Computed values

With HSE06, we obtain for trigonal ThZr₂O₆ in P3̄1m a calculated band-gap energy of 5.8 eV.

With GGA-PBE, we obtain for tetragonal ZrHfO₄ in P4̄m2 (uniaxial strain ∥ [110]: +1.2%) an energy difference ΔE with respect to the unstrained lattice of 1.926 meV per atom and a σ (uniaxial, tension positive) of 4.814 GPa.

Calculations on rhombohedral NaMoSO in R3m with GGA-PBEsol (remark: without LO-TO splitting) yield a maximum zone-center phonon frequency (no LO-TO splitting) of 510 1/cm.

Calculations on hexagonal AgLi₂CuS₂ in P6̄m2 (external pressure of 8 GPa) with HSEsol yield a calculated minimum direct band gap of 1.157 eV.

With rev-vdW-DF2, we obtain for BiSbTe3 in P3m1 (+3% uniaxial strain along [11-20]) an energy difference ΔE with respect to the unstrained lattice of 4.216 meV per atom and a σ (uniaxial, tension positive) of 1.302 GPa.

With GGA-PBE, we obtain for cubic perovskite AlBiO3 in Pm-3m an isotropic shear modulus μ (Hill approximation) of 115.5 GPa, a Young's modulus (Voigt–Reuss–Hill average) of 287.7 GPa, a C11 of 310.0 GPa, a C12 of 128.1 GPa and a C44 of 135.4 GPa.

With MACE-MPA-0 (machine-learned potential), we obtain for monoclinic ZnSnO₃ in C2/m (uniaxial strain ∥ [001]: +1.5%) a mean atomic volume of 13 Å3/atom.

With PBEsol+D3(BJ), we obtain for orthorhombic Al₂Se₂ClBr in Pmm2 (-1.2% equibiaxial strain in (001)) an energy difference ΔE with respect to the unstrained lattice of 3.106 meV per atom and an avg. in-plane stress (+ = tension) of -1.793 GPa.

Calculations on α-ZnSO₄ (-2% equibiaxial strain in (100)) with PET-MAD-S 1.6 (machine-learned potential) yield a mean atomic volume of 11 Å3/atom. Measurements on unstrained ZnSO4 (Pnma) find a volume of 11.48 Å³/atom (diffraction).

Calculations on hexagonal HfNbAlC in P6₃mc with GGA-PBE (remark: doubtful) yield a relative energy taking the P3̄m1 atomic ordering with 0% unlike-species pairs as zero of -21.78 meV per atom.

Calculations on monoclinic CrMnV₂O₈ in C2/m (-1% equibiaxial strain in (001)) with MACE-MPA-0 (machine-learned potential) yield an energy difference ΔE with respect to the unstrained lattice of 1.486 meV per atom and an avg. in-plane stress (+ = tension) of -1.870 GPa.

With LDA, we obtain for rhombohedral Cs₂LiLuCl₆ in R3̄m (uniaxial strain ∥ [112̄0]: -1.2%) a directionally averaged hole effective mass (harmonic mean) of 1.241 m_0, an energy difference ΔE with respect to the unstrained lattice of 0.518 meV per atom and a σ (uniaxial, tension positive) of -0.498 GPa.